## Ti3CN2 (P-3m1, #164), (0001)-plane biaxial strain: +0.5%
PBE results
average volume per atom: 9.8 A^3/atom

## CsCl-type AlNi
PBE results
average volume per atom: 12.1 A^3/atom
lab value: volume 11.96 Å³/atom (diffraction)